Simulation summary

Task: estimate the DFT-r2SCAN result for Ga2GeS5 in Cmcm.
Answer: mass per unit volume 3.031 g/cm³, mean distance to the closest neighbouring atom 2.264 Å, unit-cell edge length a 5.258 Å, b-axis length 14.96 Å, lattice constant c 10.37 Å and mean radius of the first coordination shell around the sulfur site 2.514 Å

Task: estimate the r2SCAN+rVV10 result for LaCrCl2F4 in I4/mmm (biaxially strained by -1% in the (001) plane).
Answer: volume 22.3 Å^3/atom

Task: estimate the DFT-HSE06 result for Cu3AsSeS3 in Amm2 (remark: doubtful: it includes the strain energy of another functional's geometry).
Answer: enthalpy of formation -0.26 eV per atom

Task: estimate the DFT (LDA) result for La4BiSbSe2 in P2/m.
Answer: average DOS within approximately ±0.2 eV of the Fermi level 0.413 states/eV per atom

Q: What does DFT-r2SCAN give for Ag3Cd in Pm-3m (using the Ag3In cell parameters)?
A: The mean distance to the closest neighbouring atom is 2.963 Å and the mean Cd-site bond distance (CN = 12) is 2.963 Å.

Q: What does DFT-HSE06 give for Ca2LaYCu2Se6 in Pm?
A: The theoretical band gap is 1.43 eV.

Task: estimate the DFT-HSE06 result for BWO in Aea2 (biaxially strained by -1% in the (100) plane).
Answer: volume 13.9 Å^3/atom
When unstrained Bi2WO6 (Pca21) is measured, the volume is 13.55 Å³/atom (diffraction).

Q: What does DFT (LDA) give for CuGa2Te4 in C2?
A: The average DOS within approximately ±0.4 eV of the Fermi level is 0.523 states/eV per atom.

Q: What does AM05 give for VAu6Ni in P4/mmm (remark: doubtful: it includes the strain energy of another functional's geometry)?
A: The enthalpy of formation is 0.09 eV per atom.

Task: estimate the PET-MAD-S 1.6 (machine-learned potential) result for NbRu4Ge3 in Pmmm.
Answer: enthalpy of formation -0.23 eV per atom

Q: What does DFT-HSE06 give for Rb2CaSn2Se4 in C2/m?
A: The mean Ca-site bond distance (CN = 6) is 3.006 Å.

Task: estimate the AM05 result for Ir5Co in Amm2 (+−+− spin arrangement).
Answer: average DOS within approximately ±0.4 eV of the Fermi level 1.306 states/eV per atom and largest local magnetic moment (spin contribution) 0.899 Bohr magnetons